Computed values

formula; space group; case; measured; functional; remark; result
CoH (cobalt monohydride); Fm-3m; -; -; PBEsol; -; bulk modulus K 238 GPa
SnWO5; Pmn21; -3% biaxial strain in the (010) plane; -; r2SCAN; -; "a-axis length 3.688 angstrom; unit cell dimension b 3.918 angstrom; lattice constant c 12.98 angstrom; ρ_calc 6.777 g/cm^3; mean nearest-neighbour distance 1.866 angstrom; smallest first-neighbour distance of tin 1.949 angstrom"
TaW6; Fmmm; -; -; PET-OMAD-S (machine-learned potential); -; mean atomic volume 15.9 A^3/atom
HfNbAlC; P3m1; -; -; SevenNet-l3i5 (machine-learned potential); -; "shear sound speed (polycrystalline) 2.900 km s⁻¹; θD^el 384.6 K"
PdCoSi4; R-3m; at 1.5 GPa; -; r2SCAN; -; calculated band gap 0.00 eV
Hf2Ti5N7; C2/m; C2/m order with 48% unlike pairs; -; PET-OMat-S (machine-learned potential); -; E − E(C2/m order, 52% unlike pairs) -3.370 meV per atom
MoAl2; I4/mmm; -; -; PBE; without LO-TO splitting; highest Γ-point phonon frequency 308 1/cm
P; -; sheet; -; r2SCAN; -; in-plane ⟨Y2D⟩ 86.37 N/m
PbZnSSe; Pmm2; -; -; AM05; doubtful: it includes the strain energy of another functional's geometry; formation energy per atom -0.41 eV atom⁻¹
ordered Ta1.5Nb1.5Br8; Cm; -; -; rev-vdW-DF2; -; mean atomic volume 25.7 A^3/atom
MgZnO2; P3m1; +1.5% biaxial strain in the (0001) plane, other dimensions held; -; optB88-vdW; -; "E(ε) − E(0) 5.147 meV per atom; average in-plane stress (tensile positive) 4.161 GPa"
Nb2WVO8; C2/m; -0.8% biaxial strain in the (100) plane; -; MACE-MPA-0 (machine-learned potential); "not the ground state; doubtful: it relaxed to a cell whose proportions differ from the given one's by over 8%"; "E(ε) − E(0) 0.891 meV per atom; average in-plane stress (tensile positive) -1.465 GPa"
Mg2Cu; P6222; +2% uniaxial strain along [1-100], other dimensions held; unstrained Mg2Cu (Fddd): band gap = 0 eV (metallic, no gap); PBEsol; -; calculated band gap 0.00 eV
Ga3P2As; P3m1; +1.6% biaxial strain in the (0001) plane; -; LDA+SOC; -; CBM effective mass 0.17 m0
TiPtZn2; Fm-3m; -; -; MACE-MPA-0 (machine-learned potential); -; bulk modulus K 140 GPa
NbZrSi2O8; I-4m2; -; -; PBEsol; -; "a-axis length 6.593 angstrom; lattice constant c 5.924 angstrom; ρ_calc 4.749 g/cm^3; mean nearest-neighbour distance 1.714 angstrom; smallest first-neighbour distance of zirconium 2.137 angstrom; distance from zirconium to the furthest atom in its first coordination sphere 2.239 angstrom"
TiNiAl2; Fm-3m; -; -; PET-OMat-S (machine-learned potential); -; "G_VRH 29.37 GPa; E_VRH 81.20 GPa; c11 139.8 GPa; c12 102.8 GPa; c44 40.05 GPa; Voigt-Reuss-Hill Poisson ratio ν_VRH 0.382"
CdHg3Br8; P-42m; -2% biaxial strain in the (001) plane; -; PBE+D3(BJ); -; mean atomic volume 32.9 A^3/atom
ordered Ga0.5In1.5O3; Pm; +3% uniaxial strain along [100], other dimensions held; -; PBEsol; doubtful; harmonic mean of the directional hole effective masses 1.941 m0
HfSnS4; P-3m1; -; -; r2SCAN+rVV10; -; harmonic mean of the directional hole effective masses 0.817 m0
AgIn; P-6m2; +2.25% uniaxial strain along [11-20]; -; RPBE; -; "density of states within about 0.2 eV of the Fermi energy 0.319 states/eV per atom; average vF 11.07 10⁵ m/s; E(ε) − E(0) 1.163 meV per atom; stress along the uniaxial loading direction (positive for tension) 0.575 GPa"
NiFe; P-6m2; -; NiFe (P4/mmm): volume = 11.49 Å³/atom (diffraction); PET-OMat-S (machine-learned potential); -; mean atomic volume 11.2 A^3/atom
Ag2Cu3NiSn2; Pm; -; -; MACE-MPA-0 (machine-learned potential); without LO-TO splitting; highest Γ-point phonon frequency 179 1/cm
MoTiC2; P3m1; -; -; LDA; -; density of states within about 0.2 eV of the Fermi energy 0.513 states/eV per atom